CrNi$_3$ (Pmmn) | TM | density of states within about 0.2 eV of the Fermi level: 1.064 states/eV per atom | spin polarisation near the Fermi level: 25.02 % | largest spin moment on one atom: 0.934 μB
L10 CoPt (P4/mmm), +2.25% shear strain between [100] and [001] | WC | density of states within about 0.2 eV of the Fermi level: 1.107 states/eV per atom | mean Fermi velocity: 3.748 10⁵ m/s | spin polarisation near the Fermi level: -64.76 % | largest spin moment on one atom: 1.932 μB | energy relative to the unstrained cell: 3.071 meV/atom | shear stress: 3.324 GPa; vs lab value: CoPt (P4/mmm): ordered moment = 1.7 μB (for Co, on a powder)